Computed values

Within DFT-HSE06, cubic intermetallic YIr4In (F-43m) is found to have a volume of 17.2 A^3/atom.

When unstrained InTe (Fm-3m) is measured, the volume is 29.22 Å³/atom (diffraction). Within HISS, cubic indium(II) telluride (InTe) (Fm-3m) ([111] axis strained uniaxially by -2%) is found to have a volume of 29.6 A^3/atom.

rhombohedral beryllium magnesium selenide (BeMg3Se4) (R3m) was studied in CAM-B3LYP+SOC, where its calculated Eg equals 6.24 eV.

trigonal Hg2Mg4SeTe5 (P3m1) ([11-20] axis strained uniaxially by +1.6%) was studied in GW (G₀W₀@r2SCAN), where its calculated Eg equals 0.75 eV.

Within DFT-r2SCAN, monoclinic Be2Zn4S2TeSe3 (C2) is found to have an average electronic part of the relative permittivity of 6.149 and a long-wavelength refractive index n∞ averaged over polarisation directions of 2.480.

Within DFT-r2SCAN, hexagonal intermetallic Ta4Al3 (P6/mmm) is found to have a mean density of states in a window of roughly ±0.2 eV centred on EF of 0.727 states/eV per atom.

Within rev-vdW-DF2, trigonal In3TePS (P3m1) is found to have a calculated Eg of 0.00 eV.

tetragonal intermetallic FePdPt2 (P4/mmm) ([110] axis strained uniaxially by -0.75%) was studied in DFT-HSE06, where its mean density of states in a window of roughly ±0.2 eV centred on EF equals 0.424 states/eV per atom, its largest on-site spin moment equals 3.833 μB, its strain-induced change in total energy equals 0.795 meV atom⁻¹ and its σ_uniaxial (tensile > 0) equals -2.220 GPa.

rhombohedral NaCaTeI (R3m) was studied in DFT-r2SCAN, where its mh* (harmonic average over directions) equals 0.787 m0.

Within rSCAN, hexagonal strontium gold silicide (SrAuSi) (P-6m2) is found to have a ΔEf of -0.69 eV/atom.

Within DFT-PBEsol, CdBi2SiN4 (I-42m) (at 10 GPa) is found to have a mean density of states in a window of roughly ±0.2 eV centred on EF of 0.110 states/eV per atom.

Within DFT-r2SCAN, tetragonal Rb2SF4Br2 (I4/mmm) (remark: without LO-TO splitting) is found to have a highest Γ-point phonon frequency of 484 cm^-1.